AgMo3 (No. 223) / PET-OMat-S (machine-learned potential) / Voigt–Reuss–Hill shear modulus: 41.72 GPa / E_VRH: 117.4 GPa / elastic stiffness c11: 340.3 GPa / elastic stiffness c12: 143.8 GPa / elastic stiffness c44: 21.48 GPa / Voigt-Reuss-Hill Poisson ratio ν_VRH: 0.407
zinc blende ZnTe, biaxial ε_∥ = -1.5%, (001) plane / DFT (PBEsol) / Voigt–Reuss–Hill shear modulus: 24.12 GPa / E_VRH: 63.15 GPa / total energy per atom referenced to zero strain: 3.419 meV atom⁻¹ / Voigt-Reuss-Hill Poisson ratio ν_VRH: 0.309 / aggregate compressional wave velocity V_P: 3.874 km s⁻¹ [experiment: unstrained ZnTe (F-43m): shear modulus 23.5 GPa, Young's modulus 61.1 GPa, Poisson's ratio 0.3, longitudinal speed of sound 3.8 km/s (298 K)]
palladium (Pd) (No. 225) / DFT (PBEsol) / Voigt–Reuss–Hill shear modulus: 51.66 GPa / E_VRH: 143.0 GPa / elastic stiffness c11: 243.7 GPa / elastic stiffness c12: 186.7 GPa / elastic stiffness c44: 76.86 GPa / Voigt-Reuss-Hill Poisson ratio ν_VRH: 0.384 [experiment: shear modulus 43 GPa (polycrystal), Young's modulus 124 GPa (in tension), C11 227.1 GPa (cubic, single crystal), C12 176 GPa (cubic, single crystal), C44 72 GPa (single crystal), Poisson's ratio 0.394 (fcc)]
Li8OS3 (No. 221) / DFT (PBEsol) / Voigt–Reuss–Hill shear modulus: 30.22 GPa / E_VRH: 74.91 GPa / ω_max(Γ) of the simulation cell: 575.3 cm^-1 / Voigt-Reuss-Hill Poisson ratio ν_VRH: 0.239 / aggregate compressional wave velocity V_P: 7.074 km s⁻¹ / v_t (polycrystal): 4.142 km s⁻¹
ordered Cd0.5Hg0.5Se (No. 115) / DFT (PBEsol) / Voigt–Reuss–Hill shear modulus: 14.59 GPa / E_VRH: 40.01 GPa / elastic stiffness c11: 76.49 GPa / elastic stiffness c12: 32.86 GPa / elastic stiffness c13: 46.33 GPa / elastic stiffness c33: 62.04 GPa
CaFSbZn (No. 129) / DFT-LDA / Voigt–Reuss–Hill shear modulus: 12.20 GPa / E_VRH: 34.38 GPa / elastic stiffness c11: 131.8 GPa / elastic stiffness c12: 25.98 GPa / elastic stiffness c13: 42.74 GPa
CN2Ti2V (No. 139) / PET-OMat-S (machine-learned potential) / Voigt–Reuss–Hill shear modulus: 172.6 GPa / E_VRH: 426.4 GPa / elastic stiffness c11: 534.6 GPa / elastic stiffness c12: 191.4 GPa / elastic stiffness c13: 130.8 GPa / elastic stiffness c33: 455.2 GPa
BGaP2 (No. 115) / PET-OMat-S (machine-learned potential) / Voigt–Reuss–Hill shear modulus: 75.67 GPa / E_VRH: 184.7 GPa / elastic stiffness c11: 214.1 GPa / elastic stiffness c12: 39.75 GPa / elastic stiffness c13: 69.39 GPa / elastic stiffness c33: 207.9 GPa
LaIr2 (Fd-3m) / DFT (PBEsol) / Voigt–Reuss–Hill shear modulus: 72.91 GPa / E_VRH: 194.6 GPa / elastic stiffness c11: 271.4 GPa / elastic stiffness c12: 158.8 GPa / elastic stiffness c44: 86.68 GPa / Voigt-Reuss-Hill Poisson ratio ν_VRH: 0.335
Y2AsP (P4/mmm) / PET-OMAD-S (machine-learned potential) / Voigt–Reuss–Hill shear modulus: 49.53 GPa / E_VRH: 122.7 GPa / ω_max(Γ) of the simulation cell: 246.4 cm^-1 / mixing energy relative to YAs and YP in the Fm-3m structure: 7.717 meV atom⁻¹ / Voigt-Reuss-Hill Poisson ratio ν_VRH: 0.238 / aggregate compressional wave velocity V_P: 5.297 km s⁻¹
Ag3Mg4NiSb4 (No. 215) / PET-OMAD-S (machine-learned potential) / Voigt–Reuss–Hill shear modulus: 24.94 GPa / E_VRH: 66.60 GPa / ω_max(Γ) of the simulation cell: 219.4 cm^-1 / mixing energy relative to MgNiSb and MgAgSb in the F-43m structure: -0.700 meV atom⁻¹ / Voigt-Reuss-Hill Poisson ratio ν_VRH: 0.335 / aggregate compressional wave velocity V_P: 4.010 km s⁻¹
K (Fm-3m) / PET-MAD-S 1.6 (machine-learned potential) / Voigt–Reuss–Hill shear modulus: 1.85 GPa / E_VRH: 4.66 GPa / elastic stiffness c11: 4.46 GPa / elastic stiffness c12: 2.53 GPa / elastic stiffness c44: 2.86 GPa / Voigt-Reuss-Hill Poisson ratio ν_VRH: 0.256 [experiment: K (Im-3m): Young's modulus 3.5 GPa; K (bcc, Im-3m): Poisson's ratio 0.35 (298 K, annealed); K (phase not stated): shear modulus 1.3 GPa (90 K, low reliability)]
AgRu3 (No. 139) / PET-OMat-S (machine-learned potential) / Voigt–Reuss–Hill shear modulus: 99.89 GPa / E_VRH: 263.2 GPa / elastic stiffness c11: 330.9 GPa / elastic stiffness c12: 209.2 GPa / elastic stiffness c13: 185.0 GPa / elastic stiffness c33: 340.9 GPa
Sc2InYN4 (R-3m) / PET-OMAD-S (machine-learned potential) / Voigt–Reuss–Hill shear modulus: 113.7 GPa / E_VRH: 280.9 GPa / elastic stiffness c11: 345.4 GPa / elastic stiffness c12: 102.0 GPa / elastic stiffness c13: 87.87 GPa / elastic stiffness c33: 348.0 GPa
wurtzite indium monoantimonide, initialized in the wurtzite phase / DFT (PBEsol) / Voigt–Reuss–Hill shear modulus: 20.06 GPa / E_VRH: 52.05 GPa / energy difference ΔE with respect to the zincblende phase: 11.64 meV atom⁻¹ / Voigt-Reuss-Hill Poisson ratio ν_VRH: 0.297 / Vickers hardness predicted by an empirical model: 3.029 GPa / aggregate compressional wave velocity V_P: 3.503 km s⁻¹ [experiment: InSb (F-43m): shear modulus 22.1 GPa (isotropic average of measured elastic constants), Poisson's ratio 0.298 (isotropic average of measured elastic constants), longitudinal speed of sound 3.59 km/s (293 K); InSb (zinc blende, F-43m): microindentation hardness 225 kgf/mm² (20 g load, PMT-3 microhardness tester); InSb (zincblende, F-43m): Young's modulus 61.9 GPa (isotropic polycrystal average)]
CaTl3 (Pm-3m) / PET-OMAD-S (machine-learned potential) / Voigt–Reuss–Hill shear modulus: 15.71 GPa / E_VRH: 41.29 GPa / elastic stiffness c11: 52.00 GPa / elastic stiffness c12: 29.67 GPa / elastic stiffness c44: 19.74 GPa / Voigt-Reuss-Hill Poisson ratio ν_VRH: 0.315